* AlSnRbF6 (#1): HSE06 calculated band gap Eg 5.8 eV
* silver metaphosphate (#12): r2SCAN mh* (harmonic average over directions) 1.143 m0
* Ga2ZnCoLa (#119): PBEsol transverse elastic wave velocity in the polycrystal 2.087 km/s, elastic-constant Debye temperature TD 266.6 K
* Y4AsSbBi2 (P2/m), on the lattice of Sc4AsSbBi2: HSE06 DOS near EF (about ±0.2 eV) 0.097 states/eV per atom
* MgCa2NSb (#123): LDA volume per atom 20 Å3/atom
* ZnY2BaSe5 (#140): PET-MAD-S 1.6 (machine-learned potential) formation enthalpy -1.9 eV/atom
* Nb2HfN (#129), (001) biaxial strain, ε = +2%: HSE06 (remark: without LO-TO splitting) highest phonon wavenumber at q = 0 (without LO–TO splitting) 569 cm^-1
* ZrTiSb2 (R-3m): HSE06 (remark: doubtful: it includes the strain energy of another functional's geometry) formation enthalpy -0.5 eV/atom
* Al5P3AsSb (R3m), on the lattice of Ga5P3AsSb: PBEsol (remark: without LO-TO splitting) highest phonon wavenumber at q = 0 (without LO–TO splitting) 444 cm^-1
* GaPSiS (#156): rev-vdW-DF2 volume per atom 21 Å3/atom
* strontiofluorite (strontium fluoride): AFQMC volume per atom 16 Å3/atom; vs lab value: volume = 15.54 Å³/atom (diffraction)
* IrKS2 (#160): PBEsol mh* (harmonic average over directions) 0.957 m0, arithmetic mean of the Voigt and Reuss shear moduli 40.04 GPa, modulus of elasticity (Hill average) 102.3 GPa, elastic constant C11 169.3 GPa, elastic constant C12 60.90 GPa